When copper selenide (Cu₃Se₂) in R32 (P = 4 GPa) is calculated with r2SCAN+SOC, the V/N is 16.0 Å3/atom. Experiment gives Cu3Se2 (P-421m) at ambient pressure a volume of 17.54 Å³/atom (diffraction).
When EuAgTeF in P4/nmm is calculated with SOGGA, the net magnetic moment μ is 1.75 μ_B/atom.
We ran hybrid DFT (HSE06) on nickel tantalum oxide (NiTa₂O₆) in P4̄2₁m and found that its largest local spin magnetic moment μ_spin is 1.729 μ_B and its optical transition energy (median) is 9.257 eV. As measured, NiTa2O6 (P42/mnm) has an ordered moment of 1.6 μB (for Ni, 1.5 K, neutron powder diffraction).
We ran DFT (PBEsol) on uranium iron boride (UFe₃B₂) in P6/mmm ((0001) plane strained biaxially by +3%) and found that its mean density of states in a window of roughly ±0.2 eV centred on EF is 0.868 states/eV per atom, its energy relative to the unstrained structure is 29.12 meV/atom and its average in-plane stress (tensile positive) is 14.15 GPa.
When ZrS₂I₂ in P1̄ is calculated with SevenNet-0+D3(BJ) (machine-learned potential), the frequency of the lowest Γ-point optical mode (negative values denote imaginary frequencies) is 40.28 cm^-1.
We ran r2SCAN+rVV10 on C₆H₈Cl₂N₂Pt in P2/c and found that its formation enthalpy is -0.26 eV/atom.
When CaZn intermetallic in Pm3̄m is calculated with optB88-vdW, the mean density of states in a window of roughly ±0.4 eV centred on EF is 0.632 states/eV per atom.
We ran HSEsol on manganese aluminum silicide (Mn₃Al₂Si) in Cmmm (remark: doubtful) and found that its V/N is 14.0 Å3/atom.
When LaAu₄In₂ intermetallic in I4/mmm is calculated with DFT (PBEsol), the mean density of states in a window of roughly ±0.2 eV centred on EF is 0.305 states/eV per atom.
We ran DFT (PBEsol) on La2Pt4InPb3 in P-4m2 and found that its mean density of states in a window of roughly ±0.2 eV centred on EF is 0.570 states/eV per atom.
We ran DFT (PBEsol) on Hf₇Mo intermetallic in P4/mmm and found that its V/N is 20.3 Å3/atom.
We ran DFT (PBEsol) on CoPd₄Ni₂Cu intermetallic in P4mm ((001) plane strained biaxially by +1%) and found that its mean density of states in a window of roughly ±0.2 eV centred on EF is 1.229 states/eV per atom, its spin polarisation near the Fermi level is -68.33 %, its largest local spin magnetic moment μ_spin is 2.002 μ_B, its energy relative to the unstrained structure is 1.420 meV/atom and its average in-plane stress (tensile positive) is 1.687 GPa.
When barium strontium scandium oxide (BaSrSc₄O₈) in P3̄1m is calculated with SG4, the elastic tensor component C33 is 110.8 GPa, the elastic tensor component C44 is 33.56 GPa and the Poisson's ratio (Hill) is 0.411.
We ran DFT (r2SCAN) on strontium magnesium nickel fluoride (SrMg₂NiF₈) in P2/m and found that its theoretical band gap is 3.32 eV.
When NiAg2Cu5 in Pmmm is calculated with r2SCAN-L, the mean density of states in a window of roughly ±0.2 eV centred on EF is 0.358 states/eV per atom.
We ran HSE06+D3 on C₁₈H₈S₄ in P2₁/c and found that its theoretical minimum direct energy gap is 2.647 eV and its directionally averaged hole effective mass (harmonic mean) is 1.454 m0.
We ran DFT (LDA) on cadmium indium vanadium arsenide (Cd₂InVAs₄) in I4̄ (remark: doubtful: it includes the strain energy of another functional's geometry) and found that its formation enthalpy is 0.04 eV/atom.
When IrMn intermetallic in P4/mmm ((001) plane strained biaxially by +1%) is calculated with DFT (PBEsol), the V/N is 12.8 Å3/atom. In experiments on unstrained IrMn (P4/mmm), the volume is 13.53 Å³/atom (diffraction).
We ran PET-OMat-S (machine-learned potential) on HfAgCuAl in F-43m and found that its formation enthalpy is -0.18 eV/atom.
When chromium bismuth telluride (CrBi₄Te₇) in C2/m is calculated with PBEsol+DMFT, the largest local d moment surviving at long times in the paramagnet is 4.007 μ_B and the largest equal-time local magnetic moment of any d shell is 4.129 μ_B.
When ruthenium gold nickel silicide (RuAuNi₄Si₆) in Pmm2 is calculated with DFT (r2SCAN), the V/N is 12.5 Å3/atom.
We ran MS2 on YRu3AlSn in P-6m2 and found that its mean density of states in a window of roughly ±0.4 eV centred on EF is 1.069 states/eV per atom.
We ran DFT (r2SCAN) on Sc4NbGa3 in I4/mmm and found that its formation enthalpy is -0.46 eV/atom.
When Sc₂NiGa intermetallic in P4/mmm is calculated with MACE-MPA-0 (machine-learned potential), the elastic tensor component C44 is 50.51 GPa, the Poisson's ratio (Hill) is 0.286, the polycrystalline P-wave velocity is 5.187 km/s, the polycrystalline transverse sound velocity is 2.838 km/s and the ΘD (elastic) is 363.6 K.
We ran vdW-DF on Mn4Pd4Pt5 in I4/m and found that its mean density of states in a window of roughly ±0.4 eV centred on EF is 0.813 states/eV per atom, its spin polarisation near the Fermi level is 26.87 % and its largest local spin magnetic moment μ_spin is 3.743 μ_B.
When Nb2Co2GaBi in I-42d is calculated with PBEsol+DMFT, the theoretical band gap is 0.81 eV.
When palladium germanide (PdGe₂) in Cmce (uniaxially strained by +4.5% along [001], zero transverse strain) is calculated with DFT (r2SCAN), the mean nearest-neighbour distance is 2.622 Å, the shortest Ge–neighbor distance in the first coordination shell is 2.607 Å and the longest Ge bond length in the first coordination shell is 2.719 Å.
We ran DFT (PBEsol) on HfIr in P4/mmm and found that its V/N is 16.9 Å3/atom.
We ran DFT (PBEsol) on Na2FeC5N6H4O3 in Pnnm and found that its lattice constant a is 6.030 Å, its length of lattice vector b is 12.17 Å, its c-axis length is 15.49 Å, its calculated density is 1.742 g/cm³, its mean nearest-neighbour distance is 1.257 Å and its shortest Na–neighbor distance in the first coordination shell is 2.456 Å. When it is measured, a = 6.22 Å (X-ray rotation photographs, on the paper's own axes) and the density is 1.687 g/cm³ (orthorhombic, 298 K).
When SnGe₉Si₂ in P4̄m2 is calculated with GFN1-xTB (tight binding), the modulus of rigidity (Hill average) is 31.27 GPa, the Hill-averaged Young's modulus is 81.48 GPa, the elastic tensor component C11 is 111.8 GPa, the elastic tensor component C12 is 43.12 GPa, the elastic tensor component C13 is 52.87 GPa and the elastic tensor component C33 is 98.93 GPa.
When Ba₃AsClBr₂ in P4/mmm (cell parameters taken from Sr₃AsClBr₂) is calculated with DFT (PBEsol), the elastic tensor component C33 is 140.5 GPa, the elastic tensor component C44 is 5.31 GPa and the Poisson's ratio (Hill) is 0.352.
We ran DFT (LDA) on strontium aluminum tin oxide (SrAl₂SnO₆) in R32 (remark: doubtful) and found that its directionally averaged hole effective mass (harmonic mean) is 2.217 m0.